Computed values

Calculations on Ti8Fe3Ag (space group P4/mmm, No. 123) with r2SCAN yield a volume of 14.8 Å³ per atom. Calculations on monoclinic tetrathiafulvalene (C6H4S4) (under an applied pressure of 1.5 GPa) with r²SCAN+rVV10 yield a volume of 12.4 Å³ per atom. Experiment gives C6H4S4 (P21/c) at ambient pressure a volume of 14.38 Å³/atom (290 K, diffraction). Calculations on Zr2Ir3CuSi4 (space group P-4m2, No. 115) ((001)-plane biaxial strain: +3%) with MACE-MPA-0 (machine-learned potential) yield a volume of 16.2 Å³ per atom. With HSE06, we obtain for Li2MgSiTe4 (space group I-4) a volume of 30.6 Å³ per atom. Calculations on Mn2Co3NiAu2N (space group Fmm2, No. 42) ((001)-plane biaxial strain: -0.75%) with r2SCAN yield a volume of 12.2 Å³ per atom. Calculations on AgTaNbSb3 (space group I212121, No. 24) with PBEsol yield a volume of 20.4 Å³ per atom. Calculations on Sc3Ru2Ga (space group P4/mmm) (+1% biaxial strain in the (001) plane) with PBEsol yield a volume of 16.9 Å³ per atom. Calculations on Ni3AgSb2Bi (space group Cm, No. 8) (+0.75% strain applied along the [001] axis) with r2SCAN yield a volume of 18.2 Å³ per atom. With PBEsol, we obtain for NbV4Rh5 (space group P4/mmm, No. 123) (+2.4% strain applied along the [100] axis) a volume of 13.8 Å³ per atom. With HSE06, we obtain for Zr4PbC2Se (space group P-6m2, No. 187) a volume of 17.3 Å³ per atom. Calculations on ordered Sr0.5Ca0.5AuGa (space group P-3m1, No. 164) (-1% strain applied along the [0001] axis) with OFR2 yield a volume of 22.4 Å³ per atom. Calculations on ScPtAu2 (space group P4/mmm, No. 123) with PBEsol yield a volume of 16.8 Å³ per atom. Calculations on L21 Co2FeAl with TM yield a volume of 11.2 Å³ per atom. Calculations on LuCu5 (space group F-43m) with LDA+SOC yield a volume of 12.9 Å³ per atom. With PBEsol, we obtain for Ga5AlN3As3 (space group Cm, No. 8) a volume of 16.2 Å³ per atom. With PBEsol, we obtain for Ba2BiSbO6 (space group R-3, No. 148) ((0001)-plane biaxial strain: +1%) a volume of 15.7 Å³ per atom. As measured, unstrained Ba2BiSbO6 (R-3) has a volume of 15.66 Å³/atom (diffraction). With MS2, we obtain for VSi (space group Fm-3m) a volume of 14.3 Å³ per atom. Calculations on PdPt5 (space group C2/m) with EAM (force field) yield a volume of 15.0 Å³ per atom. Calculations on KRb2Ag3O6 (space group C2/m, No. 12) (C2/m configuration, 33% heteroatomic pairs) with PBEsol yield a volume of 16.6 Å³ per atom. With HSE06+D3, we obtain for C8H20Cu2I2N4S4 (space group P-1) (+0.75% biaxial strain in the (010) plane) a volume of 12.5 Å³ per atom. In experiments on unstrained C8H20Cu2I2N4S4 (P-1), the volume is 12.75 Å³/atom (296 K, diffraction). With r²SCAN+D3(BJ), we obtain for C2Cl4N3P (space group Cmcm, No. 63) ((010)-plane biaxial strain: -1.5%) a volume of 18.9 Å³ per atom. Calculations on C5H8Cl8Ta2O5 (space group P21/c) with r²SCAN+D3(BJ)-ATM yield a volume of 16.0 Å³ per atom. With PBEsol, we obtain for In2GaAs3 (space group C2/m, No. 12) (under an applied pressure of 2 GPa) a volume of 21.1 Å³ per atom. With r²SCAN+D3(BJ), we obtain for Sb4O2S2TeSe (space group P-1) (P-1 order with 100% unlike pairs) a volume of 23.7 Å³ per atom. Calculations on NbAg3 (space group P4/nmm) (-1% uniaxial strain along [001]) with r2SCAN yield a volume of 17.3 Å³ per atom. With r2SCAN, we obtain for TiNi5Cu2 (space group I4/mmm) (+0.8% biaxial strain in the (001) plane) a volume of 11.2 Å³ per atom. With HSE06+D3, we obtain for C10H6S2 (space group P-1, No. 2) a volume of 11.7 Å³ per atom. Experimentally, it has a volume of 11.80 Å³/atom (298 K, diffraction). With r2SCAN, we obtain for Nb2Ta5 (space group R-3m) a volume of 18.1 Å³ per atom. Calculations on Cs2SnF6 (space group Fm-3m) with PBEsol yield a volume of 21.0 Å³ per atom. Calculations on FeB (space group Pnma, No. 62) (moments aligned ferromagnetically) with PBEsol yield a volume of 7.7 Å³ per atom. In the lab, FeB (Pnma) shows a volume of 8.23 Å³/atom (300 K, diffraction). Calculations on BaLaFeTaO6 (space group I-4, No. 82) (-1.6% strain applied along the [100] axis) with PBEsol yield a volume of 12.8 Å³ per atom. With PBEsol, we obtain for V6CrRu (space group Cmmm, No. 65) a volume of 12.6 Å³ per atom.